{"compound": "ZrSnS4", "space_group": "Cm", "system": "sheet, 4 layers", "method": "LDA", "calculated minimum vertical band gap [eV]": 0.685}
{"compound": "Mo₂MgSi₂", "space_group": "#127", "system": "(100) surface, 6.6 Å slab", "method": "PBEsol", "surface energy [J m-2]": 2.63}
{"compound": "Zr₃O", "space_group": "#163", "method": "PBEsol", "average volume per atom [Å³ per atom]": 17.5, "measured": "Zr3O (R-3c): volume 17.83 Å³/atom (diffraction)"}
{"compound": "HfFe4Al8", "space_group": "I4/mmm", "system": "Mn substituting for Fe, 25% Mn", "method": "PBEsol+DMFT", "largest long-lived d-shell local moment in the paramagnetic state [μ_B]": 1.697, "highest instantaneous on-site magnetic moment of the d electrons [μ_B]": 2.453}
{"compound": "Li2HgHF6", "space_group": "C2/m", "system": "(100) surface, 5.6 Å film", "method": "PBEsol", "surface energy [J m-2]": 0.20}
{"compound": "In₃Te₄", "space_group": "#215", "system": "indium-site cadmium (CdIn), substituted fraction x = 1/12", "method": "PBEsol", "average DOS within approximately ±0.4 eV of the Fermi level [states/eV per atom]": 0.400}
{"compound": "Zn₅HgS₄Se₂", "space_group": "#1", "system": "neutral mercury-on-sulfur antisite (HgS) (site 1 of 4), 24-atom simulation cell", "method": "PBEsol+D3", "calculated largest energy gap near the Fermi level [eV]": 0.409, "calculated highest occupied to lowest unoccupied eigenvalue gap [eV]": 0.128}
{"compound": "Al₆RuSi₂", "space_group": "#189", "system": "(10-10) surface, 17.5 Å slab", "method": "HISS", "remark": "doubtful: it includes the strain energy of another functional's geometry", "surface energy [J m-2]": 0.80}